First-principles data

Task: estimate the mBEEF result for Nb_Mo in Mo₆GaSi in Pm-3 (1/24 substitution).
Answer: near-Fermi-level density of states (DOS, window half-width ≈ 0.4 eV) 0.450 states/eV per atom

Q: What does r²SCAN give for Co_Cu in Cu₂NiAsS₄ in I-42m (1/8 substitution)?
A: The ΔE_sub is 0.27 eV.

Q: What does r2SCAN+D3(BJ) give for ReTe2 in P-1?
A: The hole effective mass mh* harmonically averaged over directions is 0.606 m₀.

Task: estimate the PBEsol result for the (010) surface of IrGa₂O₆ in Pnnm (10.3 Å thick).
Answer: vacuum work function 6.65 eV

Task: estimate the r²SCAN result for Cu substituting for Pd in δ-Pd2Al3 in P-3m1 (1 in 18).
Answer: near-Fermi-level density of states (DOS, window half-width ≈ 0.4 eV) 0.221 states/eV per atom

Q: What does PBEsol give for Pt₅Pd₃ in R-3m?
A: The near-Fermi-level density of states (DOS, window half-width ≈ 0.4 eV) is 1.580 states/eV per atom.

Q: What does PBEsol give for Pb_Al in ordered AlAs₀.₅Sb₀.₅ in I-42d (1/20 substitution)?
A: The ΔE_sub is 1.54 eV.

Task: estimate the TM result for the (001) surface of Sc5CN4 in I4/m (4.5 Å film).
Answer: near-Fermi-level density of states (DOS, window half-width ≈ 0.2 eV) 0.413 states/eV per atom

Q: What does r²SCAN give for the (100) surface of In₃PAs₂ in Imm2 (8.5 Å thick)?
A: The E_vac − E_CBM is 3.94 eV.

Task: estimate the HSE06 result for the (010) surface of CsCuAs in C2/m (6.2 Å thick).
Answer: calculated minimum direct energy gap 0.476 eV

Q: What does BEEF-vdW give for the (001) surface of Cu₂In in Cmcm (8.5 Å thick)?
A: The vacuum work function is 4.54 eV.

Task: estimate the vdW-DF-C09 result for neutral Hᵢ in TaRh₂Ni in P4/mmm (32-atom supercell, elemental reference states) (remark: doubtful: it includes the strain energy of another functional's geometry).
Answer: formation enthalpy -0.31 eV

Task: estimate the r²SCAN result for CeSnS₄ in P4/mmm (remark: doubtful: the cell and its end members may not have kept one structure).
Answer: mixing energy relative to CeS₂ and SnS₂ in the Fm-3m structure 19.58 meV/atom

Q: What does PBEsol+DMFT give for neutral Fe_Co in Fe₄CoAl₂ in R-3m (28-atom supercell)?
A: The largest screened d-shell local moment in the paramagnetic phase is 1.826 μB and the max. d-shell μ_inst is 2.338 μB.

Task: estimate the rVV10 result for neutral Hᵢ in ordered PbS₀.₇₅Te₀.₂₅ in Cm (32-atom supercell, elemental reference states).
Answer: formation enthalpy 0.78 eV

Q: What does PET-MAD-S 1.6 (machine-learned potential) give for the (11-20) surface of RaCa2Sb2 in P-3m1 (10.3 Å film)?
A: The surface energy σ is 0.63 J/m^2.

Task: estimate the HSE06 result for the (11-20) surface of Eu in P63/mmc (11.4 Å film).
Answer: vacuum work function 2.69 eV
In the lab, Eu (bcc, Im-3m) shows a work function of 2.5 eV (photoemission).

Q: What does HSE06+D3(BJ) give for Bi2Sb4S2Te7 in P3m1?
A: The calculated width of the largest electronic gap close to EF is 0.263 eV and the calculated HOMO-LUMO gap is 0.263 eV.

Q: What does r2SCAN+rVV10 give for the (001) surface of PdNi₄S₈ in F-43m (9.4 Å thick)?
A: The vacuum work function is 5.57 eV.

Q: What does PBEsol give for the (11-20) surface of InAu₂SbBi₂ in R3m (9.4 Å thick)?
A: The average nearest-neighbor distance is 2.815 angstrom, the film thickness (nucleus to nucleus) is 7.305 angstrom and the minimum distance between any two atoms is 2.737 angstrom.

Q: What does MACE-MPA-0 (machine-learned potential) give for Pt_Cu (next to 6 Au and 6 Cu) in Au₄Cu₅ in I4/mmm (1/15 substitution)?
A: The ΔE_sub is -0.12 eV.

Q: What does PET-MAD-S 1.6 (machine-learned potential) give for Sb_P in Ti₄CP₂N in P-3m1 (1/8 substitution)?
A: The ΔE_sub is 2.58 eV.

Task: estimate the LDA result for Si_As (next to 1 Ga and 3 In) in In₂Ga₂BAs₅ in R3m (x_Si = 5%).
Answer: near-Fermi-level density of states (DOS, window half-width ≈ 0.4 eV) 0.101 states/eV per atom

Q: What does r2SCAN+rVV10 give for the (100) surface of CaNiPN in P4/nmm (9.0 Å thick)?
A: The surface energy σ is 1.65 J/m^2.